Simulation summary

[SevenNet-l3i5 (machine-learned potential)] SrCdO2 (P4/mmm): formation energy = -1.76 eV per atom
[OFR2] Zn5GaSn (P4/mmm): density of states within about 0.2 eV of the Fermi level = 0.328 states/eV per atom
[LDA] Ti4MoCu3 (No. 123) (remark: doubtful: it includes the strain energy of another functional's geometry): formation energy = -0.08 eV per atom
[r2SCAN] GaAl2P3 (No. 44): volume = 20.4 Å³ per atom
[PBEsol] Na2InI3 (No. 71): static dielectric constant = 12.5
[HSE06] 27R-SiC, +2% axial strain along [0001] at fixed cross-section: calculated band gap = 2.87 eV; vs measured: unstrained SiC (6H, P63mc): band gap 3.03 eV (0 K, indirect)
[PET-MAD-S 1.6 (machine-learned potential)] Ra2YMoO6 (No. 225), +1.5% biaxial strain in (001), no Poisson relaxation: energy relative to the unstrained cell = 5.761 meV/atom, mean in-plane stress, positive in tension = 3.951 GPa
[PBEsol] CuAl2AsS2 (No. 119): electron effective mass = 0.26 electron masses
[PET-OMAD-S (machine-learned potential)] SrCaAgAs (F-43m): volume = 25.0 Å³ per atom
[HISS] Ag2MnSnSe4 (No. 121): largest spin moment on one atom = 4.617 μB
[r2SCAN] wurtzite CdS (P63mc): volume = 25.4 Å³ per atom; vs measured: volume 25.12 Å³/atom (diffraction)
[HISS] MgHfZnGa (No. 47): volume = 17.4 Å³ per atom
[r2SCAN] Mo2RuNi (No. 25): electron-phonon coupling constant λ = 1.206, electrons' mean free path at 300 K = 2.245 nm
[PET-OMAD-S (machine-learned potential)] 3R beta-CuCNS (No. 160): volume = 16.6 Å³ per atom; vs measured: CuCNS (Pbca): volume 16.53 Å³/atom (diffraction)
[MACE-MPA-0 (machine-learned potential)] Ba2ScAuO4 (No. 123): bulk modulus = 86 GPa
[PET-OMat-S (machine-learned potential)] MgSn4Se5 (R-3m): lowest optical phonon at the zone centre (negative if imaginary) = 27.55 cm⁻¹
[HSE06+D3(BJ)] rhombohedral Sb2Te3 (R-3m), +0.8% uniaxial strain along [1-100] (remark: doubtful: the gap is so narrow that the bands may be crossed or inverted): calculated smallest direct gap = 0.134 eV
[PET-OMAD-S (machine-learned potential)] Zn2GaPN4 (No. 82): bulk modulus = 188 GPa
[WC] Ba2Ag (P-3m1): density of states within about 0.2 eV of the Fermi level = 0.768 states/eV per atom, mean Fermi velocity = 4.548 10⁵ m/s, Drude plasma energy (mean over directions) = 3.230 eV, Drude plasma energy (in the basal plane) = 3.103 eV, Drude plasma energy (along c) = 3.470 eV, resistivity times mean free path, ρλ (mean over directions) = 23.32 10⁻¹⁶ Ω m²
[SevenNet-0 (machine-learned potential)] HfPt2 (No. 63) (remark: without LO-TO splitting): highest zone-center phonon = 138 cm⁻¹
[PBE0-1/3] CsRbNa2Ti2O6 (Amm2), +2.4% uniaxial strain along [100]: calculated smallest direct gap = 6.981 eV
[PBEsol] Ga4NP2Sb (No. 115): density of states within about 0.2 eV of the Fermi level = 0.123 states/eV per atom, shear modulus (Hill average) = 38.36 GPa, Young's modulus (Hill average) = 100.2 GPa, elastic constant C11 = 131.1 GPa, elastic constant C12 = 69.06 GPa, elastic constant C13 = 65.83 GPa
[PBEsol] AlB4N3P2 (No. 8): volume = 8.7 Å³ per atom
[HSE06] BaBi2S4 (No. 63), using the SrBi2S4 cell parameters: calculated band gap = 1.46 eV